Computed values

Calculations on lithium hexafluoroarsenate (LiAsF6) (space group Fm-3m, no. 225) (at the lattice parameters of LiPF6) with HSE06 hybrid DFT yield a calculated band gap of 8.44 eV.
Calculations on wolframite-type gallium tantalate (uniaxial strain ∥ [100]: -1%) with r2SCAN meta-GGA yield a calculated band gap of 4.06 eV. As measured, unstrained GaTaO4 (P2/c) has a band gap of 4.61 eV (powder, diffuse reflectance).
With BEEF-vdW, we obtain for TiRhCuSn (space group F-43m, no. 216) a formation energy of -0.43 eV per atom.
With r2SCAN meta-GGA, we obtain for Mg3HgO4 (space group Pmmm) a volume of 10.8 Å³ per atom.
Calculations on Y3Se2SF3 (space group R32, no. 155) with r2SCAN+D3(BJ) yield an electron effective mass of 0.34 electron masses.
Calculations on LuScIn4S8 (space group C2/m, no. 12) (-3% isotropic strain within the (010) plane) with HSE06 hybrid DFT yield a density of states within about 0.4 eV of the Fermi level of 0.336 states/eV per atom, an energy relative to the unstrained cell of 9.594 meV/atom and a mean in-plane stress, positive in tension of -1.950 GPa.
With EAM (force field), we obtain for TaAg2Cu3 (space group P4mm, no. 99) (remark: doubtful: it relaxed to a cell whose proportions differ from the given one's by over 8%; without LO-TO splitting) a highest zone-center phonon of 220 cm⁻¹.
Calculations on Sr4PN3 (space group Cm, no. 8) with r2SCAN meta-GGA (remark: doubtful: the cell and its end members may not have kept one structure) yield an energy of mixing from SrN and SrP in the C2/m structure of 26.21 meV/atom.
With DFT (PBEsol), we obtain for FeGa (space group Cmcm) (remark: not the ground state) a density of states within about 0.2 eV of the Fermi level of 0.941 states/eV per atom, a mean Fermi velocity of 2.628 10⁵ m/s, a spin polarisation near the Fermi level of -55.48 % and a largest spin moment on one atom of 1.929 μB.
With HSE06 hybrid DFT, we obtain for NbHfAl (space group Imma, no. 74) a density of states within about 0.2 eV of the Fermi level of 0.742 states/eV per atom.
With r2SCAN meta-GGA, we obtain for RbMgH2F (space group P4/mmm) (+2.25% uniaxial strain along [110], other dimensions held) a calculated smallest direct gap of 4.335 eV.
Calculations on Al2AsSb (space group R-3m, no. 166) with SOGGA11 yield a density of states within about 0.2 eV of the Fermi level of 0.381 states/eV per atom and a mean Fermi velocity of 8.409 10⁵ m/s.
With SevenNet-l3i5 (machine-learned potential), we obtain for Ag3Sn4 (space group R-3m, no. 166) a bulk modulus of 61 GPa.
With MACE-MPA-0 (machine-learned potential), we obtain for MgSc2Zn (space group P4mm) an elastic constant C44 of 47.87 GPa, a Poisson's ratio (Hill average) of 0.253, a longitudinal speed of sound in a polycrystal of 5.065 km/s, a transverse speed of sound in a polycrystal of 2.913 km/s and an elastic Debye temperature of 348.0 K.
With HSE06 hybrid DFT, we obtain for CrGeN2 (space group P63/mmc, no. 194) a calculated band gap of 0.00 eV.
With DFT-LDA, we obtain for Rh7In (space group Fm-3m) a volume of 13.8 Å³ per atom.
Calculations on Ga3AlSb3N (space group Pmm2, no. 25) with BLYP (remark: doubtful: it includes the strain energy of another functional's geometry) yield a formation energy of -0.07 eV per atom.
With HSE06 hybrid DFT, we obtain for Y2MnCo2 (space group Immm, no. 71) (remark: doubtful; without LO-TO splitting) a highest zone-center phonon of 241 cm⁻¹.
Calculations on In4NPAs2 (space group P-4m2, no. 115) with PET-OMAD-S (machine-learned potential) yield a shear modulus (Hill average) of 29.74 GPa, a Young's modulus (Hill average) of 78.16 GPa, an elastic constant C11 of 124.1 GPa, an elastic constant C12 of 34.73 GPa, an elastic constant C13 of 55.57 GPa and an elastic constant C33 of 92.09 GPa.
Calculations on Ga7P3Bi2Sb2 (space group R3m) with PET-OMat-S (machine-learned potential) yield a bulk modulus of 49 GPa.
With HISS+SOC, we obtain for TeSe2 (space group P41212, no. 92) a calculated band gap of 1.27 eV.
With DFT (PBEsol), we obtain for Sc6WO12 (space group R-3) (+1.8% shear strain between [1-100] and [0001]) a calculated band gap of 3.21 eV.
Calculations on CdHgZn2Se4 (space group Cm, no. 8) (uniaxial strain ∥ [100]: -1%) with HSE06 hybrid DFT yield a volume of 26.0 Å³ per atom.
Calculations on beryllium oxide (BeO) (space group P42/mnm, no. 136) (-1.2% isotropic strain within the (001) plane) with r2SCAN+rVV10 yield a volume of 7.0 Å³ per atom. As measured, unstrained BeO (P42/mnm) has a volume of 6.97 Å³/atom (diffraction).